Simulation summary

Compound  Symmetry  Case  Theory  Volume [Å³/atom]  experiment
MgCdScN  P2/m  3/3 superlattice  DFT (PBEsol)  17.6  -
Lu$_6$InPbC$_2$  P4/mmm  1/1 superlattice  DFT (PBEsol)  21.0  -
ZrTiNb4Cd2  Pmmm  2 + 2 superlattice  r2SCAN meta-GGA  18.8  -
Ca$_4$CdSnPb  R3m  1/1 superlattice  r2SCAN meta-GGA  31.8  -
SrLaAu$_4$Sn$_4$  P4/nmm  2/2 superlattice  PET-MAD-S 1.6 (machine-learned potential)  24.7  -
dinickel boride  I4/mcm  -  r2SCAN meta-GGA  8.5  volume 8.82 Å³/atom (diffraction)
AuSn$_4$Sb  R$\bar{3}$m  -  r2SCAN+D3(BJ)-ATM  27.6  -
ZnHg$_2$TeSe$_2$  Cmc2$_1$  -  SG4  28.4  -